Simulation summary

Si–N bond scission in aqueous Si(OH)3-NHCH3, a molecular model of SiCN, by H2O with the aid of H3PO4, 3 extra explicit H2O, [etchant] = 1 M, associative pathway by ωB97M-V/C-PCM//B3LYP-D4 (remark: this method missed its lab check; in ωB97M-V/SMD it lies below a neighboring minimum, so is no barrier from that side) -> ΔG(separated reactants → TS2) at 25 °C (H transfer) -13.6 kJ mol⁻¹
hydroxylated α-cristobalite SiO2(101) with 4.9 single silanols per nm², reaction O-SiH(NMe2)2* + H2O2 → O-Si(NMe2)2(OH)* + H2O (oxidant's insertion; following O-H* + SiH(NMe2)3 → O-SiH(NMe2)2* + HNMe2; the grafted Si is bonded to one O of the surface), A = 1.63 nm² per surface cell by rev-vdW-DF2//r2SCAN+rVV10 (remark: not checked against measurements) -> activation barrier relative to the adsorbed state 0.73 eV, TS energy vs. separated reactants 0.07 eV, activation energy of the reverse reaction starting from the adsorbed products 5.11 eV
monoclinic (P21/c) ZrO2 with La on 3.12% of the cation sites, Al on 3.12% of the cation sites and compensating vacancies on 1.56% of the O sites, stress-free, one quasi-random Zr30LaAlO63 cell by HSE06 (remark: not checked against measurements) -> theoretical electronic band gap (counting any defect levels) 5.0 eV
hcp Ru (space group P63/mmc) by r²SCAN -> cell parameter a 2.7041 Å, c-axis length 4.2623 Å [experimental value: a = 2.706, c = 4.282 Å (polycrystal, X-ray diffraction)]
the reaction 1/2 [RhCl(PF3)2]2(g) + 2 AlI3(g) → RhAl(s) + AlClI2(g) + 2 PF3(g) + 2 I2(g) by RPBE//rev-vdW-DF2 (remark: this method missed its lab check, putting depositions too far uphill) -> reaction energy (electronic) 1.54 eV, reaction free energy at 200 °C with each gas at 1 bar -0.33 eV, reaction free energy at 300 °C with each gas at 1 bar -0.68 eV, reaction free energy at 400 °C with each gas at 1 bar -1.03 eV
amorphous phase of In-Ga-Zn-O with 3:2:1 cation stoichiometry, O atom (bonded to 2 In, 1 Ga and 1 Zn; 3.18 Å from the defect) at an O vacancy (charge 0; the missing O was bonded to 2 In and 1 Ga; nearest metals In at 1.7 Å, In at 1.8 Å, Ga at 2.4 Å, In at 3.0 Å and Ga at 3.4 Å) by LAK on r2SCAN geometries (remark: such values missed their lab check; a learned potential made the glass) -> ¹⁷O quadrupolar coupling constant C_Q 1.07 MHz
amorphous In-Ga oxide (In:Ga = 1:2), In atom (neighbours O at 2.11, 2.17 and 2.23 Å; H at 2.11 Å; nearest metal Ga at 3.19 Å; 2.07 Å from the defect) with the most spin in its sphere at an O vacancy holding one H (charge 0; as H on metal; the missing O was bonded to 1 In and 3 Ga; nearest metals Ga at 2.1 Å, In at 2.1 Å, Ga at 2.3 Å, Ga at 2.4 Å and Ga at 3.3 Å) by LAK on r2SCAN geometries (remark: not checked against measurements; a learned potential made the glass; the isotropic part lacks core polarization; this form is never the stable one in HSE06) -> isotropic ¹¹⁵In HFCC 7212 MHz, A_min(¹¹⁵In) (hyperfine principal value of smallest magnitude) 7125 MHz, A_mid(¹¹⁵In) (hyperfine principal value of intermediate magnitude) 7128 MHz, largest-magnitude eigenvalue of the In-115 hyperfine matrix 7384 MHz
the reaction MoOCl4* + Al* → MoOCl3* + AlCl* on Mo(321) by harmonic transition-state theory on rev-vdW-DF2 (remark: this method missed its lab check on barriers; the path may rise further; only an estimate, as no saddle converged; further bonds break past the saddle) -> log10 of the forward rate coefficient in s⁻¹ per surface site at 200 °C, for unit coverages of the reactants 9.9, log10 of the forward rate coefficient in s⁻¹ per surface site at 300 °C, for unit coverages of the reactants 10.3, log10 of the forward rate coefficient in s⁻¹ per surface site at 400 °C, for unit coverages of the reactants 10.7, 300 °C reverse rate constant per site at unit coverages, log10(k/s⁻¹) -0.1
diamond-cubic Ge (space group Fd-3m), N on Ge's site next to a vacancy of Ge, net spin 0 μB at charge -1 and 1 μB at charge -2 by DD-r2SCAN (remark: the spin is unsure; depends on the cell's size; such values missed their lab check) -> E_rel (q = -1, from the q = -2 geometry) 0.04 eV, Huang–Rhys S of the final charge state -1 after a vertical transition at the geometry of charge state -2 4.7, effective phonon frequency ħΩ for charge state -1 in the -1/-2 configuration coordinate diagram 9 meV, E_rel (q = -2, from the q = -1 geometry) 0.07 eV, Huang–Rhys S of the final charge state -2 after a vertical transition at the geometry of charge state -1 6.9, effective phonon frequency ħΩ for charge state -2 in the -1/-2 configuration coordinate diagram 10 meV
PH3 on clean Al(111), adsorbed without dissociation, 0.91/nm² by RPBE (remark: the same calculation in r2SCAN+rVV10 missed its lab check) -> E_ads (negative for stable adsorption) -0.07 eV
gas-phase reaction Hf(CH3)2Cp2 + SiH(OSiH3)3 → HfH(CH3)Cp2 + Si(CH3)(OSiH3)3, second reactant: a molecular model of a hydride; surface modeled: silica by PBE0-D3(BJ)//ωB97X-D3(BJ) (remark: not checked against measurements) -> reaction enthalpy ΔHr (298 K) -32.1 kJ mol⁻¹
gas-phase dissociative ionization e⁻ + CoCl2(py) → CoCl2⁺ + pyridine + 2 e⁻, py: pyridine by ωB97M-V//ωB97X-D3(BJ) (remark: not checked against measurements) -> thermodynamic threshold (T = 0 K) 12.12 eV
H atom elimination from CH2Cl upon gas-phase electron capture to leave the CHCl⁻ anion by B2GP-PLYP-D3(BJ)//ωB97X-D3(BJ) (remark: not checked against measurements) -> thermodynamic threshold (T = 0 K) 3.14 eV
the reaction Rh(C2H4)2(Cp)* → Rh(cyclo[CCHCHCHCH])(C2H4)2* + H* on Rh(111) precovered with 12.7 H per nm², 1.57 nm² cell by harmonic transition-state theory on r2SCAN+rVV10//rev-vdW-DF2 (remark: the same calculation in rev-vdW-DF2 missed its lab check on clean surfaces' barriers; any barrier to entering the layer is left out; the slab's lower magnetic state isn't used; may be too fast, as any rise to the separated fragments isn't counted) -> base-10 logarithm of the reaction probability per incident gas molecule at 300 °C, if not blocked by the layer 0.0
(010) YF3, reaction Y* + 3 F* + 2 Hhfac(g) → Y vacancy + YF(hfac)2(g) + 2 HF(g) at a top Y atom (originally bonded to 8 F), surface area of 1.66 nm² per cell by r2SCAN+rVV10 (remark: this method missed its lab check on which materials etch) -> ΔE_rxn per atom removed (overall reaction) 5.17 eV
TiO2 (anatase, 12 f.u.) with 1 of the Ti sites occupied by Pb and 1 of the O sites vacant, lowest-energy config. found, stress σ = 0 by LDA (remark: the same calculation in r2SCAN+rVV10 missed its lab check; the rutile cell is partly reconstructed; the rutile cell can't hold a distortion that may lower it; the anatase cell is partly reconstructed; these methods wrongly put other TiO2 phases below rutile) -> energy difference ΔE relative to the rutile structure -72.7 meV per formula unit
a-WO3 with 4.1 OH/nm² (W native oxide model), reaction Ru(dmpd)2 → C14H21Ru* + H* (by C-H scission; Ru(dmpd)2 = bis(2,4-dimethylpentadienyl)ruthenium), A = 1.46 nm² per cell by optB88-vdW//r2SCAN+rVV10 (remark: r2SCAN+rVV10 missed its lab check on barriers; a higher saddle may lie on the way; an unconfirmed saddle; one patch of a glass that a learned potential made) -> activation energy from the adsorbed state 2.03 eV, apparent activation energy relative to the separated reactants 0.68 eV
CsCu4S3 (space group P4/mmm), at the r2SCAN equilibrium geometry by r2SCAN with spin–orbit coupling -> average Fermi velocity 2.45 ×10⁵ m/s
gaseous c-C3F6, name: hexafluorocyclopropane by B2GP-PLYP-D3(BJ)//ωB97X-D3(BJ) -> vertical ionization energy 12.18 eV, electron affinity (adiabatic) 0.27 eV
gaseous Se(iPr)Cl by PBE0-D3(BJ) -> Se-C bond distance, center to ligand 1.961 Å, Se-Cl bond distance, center to ligand 2.166 Å, IAO charge on the central Se 0.23 e, QTAIM atomic charge q(Se) at the central atom 0.35 e
c-Si, C-vacancy complex, ground-state structure at each charge state q by DD-r2SCAN -> P_min (q = -1, EF at VBM), lowest principal value of the elastic dipole tensor Pij (P > 0 for expansion) -35.4 eV, median eigenvalue of Pij for q = -1 and EF = Ev (positive = lattice expansion) -18.5 eV, maximum eigenvalue of the elastic dipole tensor Pij for q = -1 and EF = E_VBM (positive = expansive) -4.5 eV
4H-SiC, interstitial Co atom, N↑ − N↓ equivalent to 2 μB at q = +1 and 1 μB at q = 0, higher-lying local minimum at q = +1 by HISS + one-dimensional multiphonon theory with HSE06 coupling (remark: one charge is never the lowest (negative U); other routes probably dominate; such values missed their lab check badly, and real capture can be far faster) -> σn(T = 300 K) for direct multiphonon capture of an electron at a defect of charge +1 1.6e-21 cm²
isolated neutral H–Ni diatomic system, lowest-lying state found, classical elastic scattering, repulsive part of the interaction, vs. relative kinetic energy by scalar-relativistic ωB97M-V (remark: not checked against measurements) -> diffusion cross section at 100 eV 0.714 Å², diffusion cross section at 300 eV 0.341 Å², diffusion cross section at 1000 eV 0.124 Å², diffusion cross section at 3000 eV 0.0368 Å²
N vacancy in the interfacial region of pseudomorphic Al0.25Ga0.75N on GaN(0001), 4.1 Å into the Al0.25Ga0.75N from interface 2, the N face, (000-1), of GaN against Al0.25Ga0.75N, at a site bonded to 1 Al + 3 Ga by HSE06 (remark: one site in one model; a metastable level; this method missed its lab check) -> vertical charge transition level above the GaN VBM (charge +3 → +2) 1.48 eV, Franck-Condon shift in the final state of the +3 → +2 charge transition 1.02 eV, vertical charge transition level above the GaN VBM (charge +2 → +3) -0.36 eV, Franck-Condon shift in the final state of the +2 → +3 charge transition 0.82 eV, ΔQ between the relaxed geometries of charge states +3 and +2 3.9 amu^½ Å